DFT results

Crystal & Symmetry & System & Theory & Formation energy [eV/atom] & measured \\
\hline
NaSrYWO6 & F-43m & - & r2SCAN meta-GGA & -2.90 & - \\
GaNb(PO$_{4}$)$_{2}$(SO$_{4}$) & Cc & - & r2SCAN meta-GGA & -2.22 & - \\
antiperovskite Y$_{3}$AlC & - & - & r²SCAN+rVV10 & -0.54 & - \\
Fe$_{2}$(SO$_{4}$)$_{3}$ & P2$_{1}$/c & - & r²SCAN+U & -1.60 & formation enthalpy -2585.2 kJ/mol (monoclinic, 298.15 K, acid solution calorimetry) \\
Ba$_{3}$ZnNb$_{2}$O$_{9}$ & P$\bar{3}$m1 & - & r2SCAN meta-GGA & -3.02 & - \\
Ra$_{7}$Ca$_{2}$Mn$_{3}$V$_{2}$O$_{20}$ & R$\bar{3}$m & - & r²SCAN+U & -2.81 & - \\
Li$_{3}$CuO$_{3}$ & P4$_{2}$/mnm & - & r²SCAN+U & -1.64 & - \\
GeAs2Te4 & R3m & - & r²SCAN+D4 & 0.00 & - \\
Zr$_{36}$GaGe$_{17}$N$_{18}$ & P$\bar{6}$m2 & - & r2SCAN meta-GGA & -1.28 & - \\
MgPd$_{2}$Ag & I4/mmm & - & DFT (PBEsol) & -0.44 & - \\
Nb16N & P4/mmm & no spin & r2SCAN meta-GGA & -0.15 & - \\
FeAlO(PO$_{4}$) & P2$_{1}$/c & - & r²SCAN+U & -2.62 & - \\
Hf3Cu2Ge3 & Cmcm & - & r2SCAN meta-GGA & -0.56 & - \\
LaCu$_{3}$Ni$_{4}$O$_{12}$ & Im$\bar{3}$ & - & r2SCAN meta-GGA & -1.29 & - \\
tungstenite (WS$_{2}$) & P6$_{3}$/mmc & no spin & r2SCAN meta-GGA & -0.91 & WS2 (P63/mmc): formation enthalpy -62 kcal/mol (298 K) \\
zinc-blende GaSb & F-43m & no spin & r²SCAN+rVV10 & -0.21 & GaSb (F-43m): formation enthalpy -41.9 kJ/mol, or -0.217 eV per atom \\
inverse spinel MgFe$_{2}$O$_{4}$ & Imma & - & HSE06 hybrid DFT & -2.08 & MgFe2O4 (magnesioferrite, Fd-3m): formation enthalpy -1427 kJ/mol (298.15 K) \\
Cu$_{2}$Ga$_{2}$TeS$_{3}$ & C2 & - & HSE06 hybrid DFT & -0.62 & - \\
Mg2In2Te5 & P-3m1 & - & r2SCAN meta-GGA & -0.70 & - \\
Sr3MgTe4 & P4/mmm & - & r²SCAN+rVV10 & -1.71 & - \\
InGa$_{2}$AlO$_{6}$ & C2/c & - & r²SCAN+rVV10 & -2.35 & - \\
TlSr20Au7O32 & I-42m & - & r²SCANh & -2.17 & - \\
Y4S3 & Cmmm & - & r2SCAN meta-GGA & -1.95 & - \\
Sr3Sn4Sb & Cmc21 & - & r²SCAN+rVV10 & -0.68 & - \\
GdTe3 & Cmcm & - & optB88-vdW & -0.98 & formation enthalpy -0.9999 eV/atom (298 K, EMF of concentration cells against a GdTe electrode) \\
Co & Im$\bar{3}$m & - & r2SCAN meta-GGA & -0.01 & Co (β, fcc, Fm-3m): formation enthalpy 0.11 kcal/mol (298 K, relative to α hexagonal Co) \\
W$_{8}$Mo & I4/mmm & - & r2SCAN meta-GGA & 0.00 & - \\
NiSnO$_{3}$ & R3c & - & r²SCAN+U & -1.65 & - \\
Sc2AsS & R-3m & - & DFT (PBEsol) & -1.73 & - \\
Na$_{2}$CaV$_{4}$O$_{12}$ & P4/nbm & - & r²SCAN+U & -2.54 & - \\
ScPdZn$_{2}$ & Fm$\bar{3}$m & - & r2SCAN meta-GGA & -0.56 & - \\
chalcopyrite CdGeAs$_{2}$ & I$\bar{4}$2d & - & r²SCAN+rVV10 & -0.13 & formation enthalpy -64.8 kJ/mol, or -0.168 eV/atom \\